Computed values

Pb3ZrSn2O9 (space group Cmmm) by r²SCAN -> lattice constant a 5.802 Å, lattice constant b 17.43 Å, lattice constant c 4.120 Å, density 8.720 g/cm³, mean distance to the nearest neighbour 2.179 Å
PbTi2SnO6 (space group P4mm) by LAK -> volume 14 Å³ per atom
Ge3Si5C4 (space group Pm), pressure: 5 GPa by GGA-PBE -> theoretical band gap 0.0 eV
Pd3Ge (space group Pm-3m) by GGA-PBE (remark: doubtful) -> density of states within about 0.2 eV of the Fermi level 0.278 states/eV per atom
A-type Y2O3 (space group P-3m1), at 2.5 GPa by PBE+SOC -> hole mass (harmonic mean over directions) 0.900 m_e
wurtzite copper monochloride (space group P6_3mc), uniaxial [1-100] strain of +0.8% by GGA-PBE (remark: without LO-TO splitting) -> highest zone-center phonon frequency 244 cm⁻¹ [lab value: unstrained CuCl (F-43m): highest zone-centre phonon 166 cm⁻¹ (4.2 K, inelastic neutron scattering)]
WMo3S8 (space group Pmm2) by rev-vdW-DF2 -> formation energy -1.0 eV per atom
Fe4Pd2PtNi (space group C2/m) by MACE-MPA-0 (machine-learned potential) -> shear modulus (Hill average) 74.34 GPa, Young's modulus (Hill average) 195.3 GPa, Poisson's ratio (Hill average) 0.314, longitudinal speed of sound in a polycrystal 5.070 km/s, transverse speed of sound in a polycrystal 2.641 km/s, elastic Debye temperature 370.1 K
ZrNiAl (space group P-62m), (11-20) plane strained biaxially by +1% by GGA-PBE -> strain normal to the (11-20) plane -0.949 %
TaNbAsP (space group Imm2), pressure: 7.5 GPa by GGA-PBE (remark: doubtful) -> mean Fermi velocity 3.293 10⁵ m/s
gamma-tungstic oxide, (100) plane strained biaxially by -1.2% by GGA-PBEsol -> strain normal to the (100) plane 0.473 %
zirconium titanate (space group Pmn2_1), (001) biaxial strain, ε∥ = -1.5%, ε⊥ = 0 by GGA-PBE -> hole mass (harmonic mean over directions) 2.112 m_e, energy relative to the unstrained cell 8.570 meV/atom, mean in-plane stress, positive in tension -7.481 GPa
MgZnO2 (space group R3m) by PBEsol+D3(BJ) -> theoretical band gap 1.6 eV [lab value: MgZnO2 (alloy, P63mc): band gap 4.5 eV (film)]
NbWMo (space group P3m1), pressure: 6 GPa by PW91 -> density of states within about 0.2 eV of the Fermi level 0.494 states/eV per atom, mean Fermi velocity 7.913 10⁵ m/s
WMoS2Se2 (space group P3m1), pressure: 1 GPa by GFN1-xTB (tight binding) -> mean electron effective mass 1.18 electron masses
HfZr3O8 (space group C222), -1.5% biaxial strain in the (100) plane by HSE06@PBE -> theoretical smallest direct gap 6.003 eV
antiperovskite tetracobalt nitride by GGA-PBE -> mean distance to the nearest neighbour 2.014 Å, lattice constant a 3.721 Å, mean distance from the Co site to its first shell of neighbours 2.374 Å [lab value: a = 3.738 Å]
MgPd2In (space group Fm-3m) by LDA -> density of states at the Fermi level 0.368 states/eV per atom, mean Fermi velocity 9.664 10⁵ m/s
CaNi2As2 (space group I4/mmm) by SevenNet-0 (machine-learned potential) -> volume 17 Å³ per atom
Mo2SSe3, 2D slab by HSE06 (remark: doubtful) -> electron affinity 4.1 eV
zirconium silicon sulfide (space group P4/nmm), (001) plane strained biaxially by +1.2% by GGA-PBEsol -> strain normal to the (001) plane -0.692 %
hafnium zirconate (space group P-4m2), uniaxial [110] strain of -1.6% by GGA-PBE -> lattice constant a 3.584 Å, lattice constant c 5.271 Å, density 8.185 g/cm³, mean distance to the nearest neighbour 2.065 Å, shortest distance from O to its first shell of neighbours 2.060 Å, longest distance from O to its first shell of neighbours 2.071 Å
GaAl6PAs6 (space group Imm2) by PET-OMAD-S+D3(BJ) (machine-learned potential) -> lowest optical phonon at the zone centre (negative if imaginary) 50.72 cm⁻¹
AsSbSTe2, 2D slab, under an in-plane biaxial strain of +3% by LAK (remark: doubtful) -> ionization potential 6.2 eV